PET-MAD-S 1.6+D3(BJ) (machine-learned potential) predicts that C6H4F4Br2P2 [P-1] has an enthalpy of formation of -0.45 eV/atom.

PBEsol+SOC predicts that the Mn-Cr-Ga compound MnCr6Ga6 [Immm] has a net magnetic moment μ of 0.33 μB per atom.

r²SCAN+D3(BJ) predicts that C2H6N4Se2 [P2_1/c] has a harmonic average of the effective mass of holes over crystal directions of 1.419 m_e.

PBEsol+DMFT gives L21 MnPd2In a maximum dynamically screened moment of a d shell in the paramagnetic state of 3.973 μ_B and a largest unscreened (instantaneous) d-shell local moment of 4.054 μ_B.

BEEF-vdW gives Mg2Sc2S3Te2 [P-3m1] a mean atomic volume of 27.3 Å³ per atom.

PBEsol predicts that Ag4Pt3 [Imm2] has an enthalpy of formation of 0.03 eV/atom.

r²SCAN gives the La-Pd-Al compound LaPd5Al4 [P4/mmm] an elastic stiffness c33 of 240.4 GPa, an elastic stiffness c44 of 64.27 GPa and a Poisson's ratio (Voigt–Reuss–Hill average) of 0.336.

RPA@r²SCAN gives TiMo2Si2C5 [P3m1] an enthalpy of formation of 0.15 eV/atom.

optB88-vdW predicts that CuSnO2 [C2/m] (remark: doubtful: the run may have ended in a false, metastable or unconverged electronic or spin state) has a maximum local spin moment of 0.001 μ_B.

optB88-vdW+SOC gives the Co-Sn compound Co7Sn [Fm-3m] a net magnetic moment μ of 1.23 μB per atom.

PBEsol+SOC predicts that SrCuTeO6 [P-31m] has a net magnetic moment μ of 0.06 μB per atom.

r²SCAN+D4 gives Kr (krypton) [P6_3/mmc] an energy relative to fcc of 0.00 meV/atom.

As measured, Ni3Si (Pm-3m) has a formation enthalpy of -149 kJ/mol (298 K). SCAN gives Ni3Si (trinickel silicide) [Pm-3m] an enthalpy of formation of -0.47 eV/atom.

TPSS gives the W-Rh-Al compound WRh4Al3 [I4/mmm] an average DOS within approximately ±0.2 eV of the Fermi level of 0.886 states/eV per atom.

PET-OMat-S (machine-learned potential) predicts that Ni2BiCuIn8 [P422] (remark: without LO-TO splitting) has a highest optical phonon frequency at Γ of 172 cm-1.

HSE06 predicts that Ta3VCrN5 [R3m] has a calculated electronic band gap of 0.00 eV.

r²SCAN gives In4AlN3As2 [Cm] (uniaxial strain ∥ [010]: +2%) a lattice parameter along the a axis of 12.40 Å, a b-axis lattice constant of 3.791 Å, a unit-cell parameter c of 9.336 Å, a D_calc of 6.054 g/cm3, an average distance from each atom to its closest neighbor of 2.177 Å and a shortest Al–neighbor distance in the first coordination shell of 1.872 Å.

PET-OMat-S (machine-learned potential) gives the Hf-Fe-Al compound Hf3Fe4Al [R-3m] an enthalpy of formation of -0.35 eV/atom.

MACE-MPA-0 (machine-learned potential) gives iridium germanide (IrGe2) [Fm-3m] a B_0 of 150 GPa.

r²SCAN gives GaAl5P4As2 [Cm] an enthalpy of formation of -0.66 eV/atom.

vdW-DF3-opt2 gives potassium lithium gallium fluoride (K2LiGaF6) [Fm-3m] (external pressure of 2.5 GPa) an average electron effective mass of 0.70 m_e.

r²SCAN predicts that FeCo9Pt2 [P3m1] has a net magnetic moment μ of 1.66 μB per atom.

AM05 predicts that Rb2LiCrI6 [P-3m1] (-2.25% biaxial strain in the (0001) plane, other dimensions held) has a calculated electronic band gap of 0.85 eV.

When unstrained V (Im-3m) is measured, the volume is 13.85 Å³/atom (300 K, diffraction). MACE-MPA-0 (machine-learned potential) predicts that body-centered cubic vanadium (+1% (111) biaxial strain) has a mean atomic volume of 13.2 Å³ per atom.